Simulation summary

## RuSi2 [Fm-3m]
DFT-LDA results
electronic DOS in a window of about ±0.2 eV centered on the Fermi energy: 0.751 states/eV per atom
average Fermi velocity: 5.523 10⁵ m/s

## Ga5AlN6 [P31m]
DFT (PBE) results
length of lattice vector a: 5.547 angstrom
unit-cell parameter c: 5.211 angstrom
volumetric mass density: 5.497 g/cc
nearest-neighbor distance averaged over all atoms: 1.940 angstrom
d_min(Al–first shell): 1.904 angstrom
longest Al bond length in the first coordination shell: 1.908 angstrom

## MoSi2-type Al2Os, +0.8% biaxial strain in the (001) plane
DFT (r2SCAN) results
wavenumber of the lowest-lying optical phonon at the Brillouin zone centre (negative if imaginary): 248.4 cm^-1

## AuLi2Sn [F-43m]
PET-OMat-S (machine-learned potential) results
formation energy per atom: -0.5 eV/atom

## HgS4Se2Zn5 [Cm], +1% biaxial strain in the (001) plane
SevenNet-0+D3(BJ) (machine-learned potential) results
V/N: 22 A^3/atom

## S2V, ultrathin sheet
RPBE results
VBM depth below vacuum: 5.9 eV

## NaAgSc2S4 [C2/m], at 1 GPa
DFT (PBEsol) results
length of lattice vector a: 14.40 angstrom
b-axis lattice constant: 3.660 angstrom
unit-cell parameter c: 6.327 angstrom
volumetric mass density: 3.869 g/cc
nearest-neighbor distance averaged over all atoms: 2.589 angstrom
avg. NN distance at the Sc site (6 neighbors): 2.565 angstrom

## Ag3Sb [P-6m2], +1% biaxial strain in the (0001) plane
vdW-DF2 results
remark: doubtful
electronic DOS in a window of about ±0.2 eV centered on the Fermi energy: 0.402 states/eV per atom
average Fermi velocity: 8.623 10⁵ m/s

## AsGaInSb [R3m], +3% biaxial strain in the (10-10) plane
DFT (r2SCAN) results
calculated band-gap energy: 0.0 eV

## AlGaP2 [P-4m2]
PBEsol+D3 results
V/N: 20 A^3/atom

## CuHgSBr [Pmma], +3% biaxial strain in the (100) plane, other dimensions held
revTPSS results
calculated band-gap energy: 0.5 eV

## CZn2 [Fm-3m]
hybrid DFT (HSE06) results
calculated band-gap energy: 0.8 eV

## AlN3ScY [P3m1]
GW (G₀W₀@PBE) results
calculated band-gap energy: 1.0 eV

## W3MoSe7Te [P3m1], +2% uniaxial strain along [1-100]
rev-vdW-DF2 results
length of lattice vector a: 3.379 angstrom
unit-cell parameter c: 26.36 angstrom
volumetric mass density: 8.561 g/cc
nearest-neighbor distance averaged over all atoms: 2.561 angstrom
d_min(Se–first shell): 2.542 angstrom
longest Se bond length in the first coordination shell: 2.566 angstrom

## AuIn4 [Ccce], +4.5% shear strain between [001] and [010]
DFT (PBEsol) results
electronic DOS in a window of about ±0.2 eV centered on the Fermi energy: 0.381 states/eV per atom
strain-induced change in total energy: 0.810 meV per atom
shearing stress (τ): 0.229 GPa

## 15R-SZn [R3m]
DFT (PBEsol) results
volumetric mass density: 4.210 g/cc
nearest-neighbor distance averaged over all atoms: 2.319 angstrom
length of lattice vector a: 3.785 angstrom
unit-cell parameter c: 46.45 angstrom
shortest Zn–X distance (X any atom): 2.318 angstrom
lab value: a = 3.82, c = 46.8 Å (15R, hexagonal axes); SZn (phase not stated): density = 4.06 g/cm³ (298 K)

## Cd4CsP3 [R-3m]
PET-OMat-S (machine-learned potential) results
bulk modulus K: 36 GPa

## Pb4SSe3 [Pmmm]
SCAN results
formation energy per atom: -0.6 eV/atom

## Li2PbSn [Fm-3m]
PET-OMat-S (machine-learned potential) results
wavenumber of the lowest-lying optical phonon at the Brillouin zone centre (negative if imaginary): 16.75 cm^-1

## C2Fe3 [I4/mmm], +1.5% biaxial strain in the (001) plane
DFT (PBE) results
magnetization M: 0.9 μB/atom

## CaCu5-type Co5Y, -2.25% uniaxial strain along [0001], other dimensions held
DFT (PBEsol) results
magnetization M: 1.1 μB/atom
lab value: unstrained Co5Y (P6/mmm): saturation moment per atom = 1.388 μB

## MoTe8Ti2W [P-6m2], -0.8% uniaxial strain along [1-100]
rev-vdW-DF2 results
electronic DOS in a window of about ±0.4 eV centered on the Fermi energy: 0.431 states/eV per atom
strain-induced change in total energy: 0.460 meV per atom
uniaxial stress σ (positive in tension): -0.629 GPa

## FeSeTe [Pmn21]
DFT (PBEsol) results
formation energy per atom: -0.3 eV/atom

## MoN3Ta2 [P3]
DFT (PBEsol) results
electronic DOS in a window of about ±0.4 eV centered on the Fermi energy: 0.419 states/eV per atom